Calculated properties

- β-GaS (P63/mmc): DFT-LDA calculated direct gap E_g,dir 1.323 eV; vs lab value: smallest direct gap = 2.79 eV (powder, diffuse reflectance)
- zinc-blende beryllium selenide, neutral vacancy on the Se sublattice, Se-rich limit, 54-atom supercell: GGA-PBEsol energy of formation 4.80 eV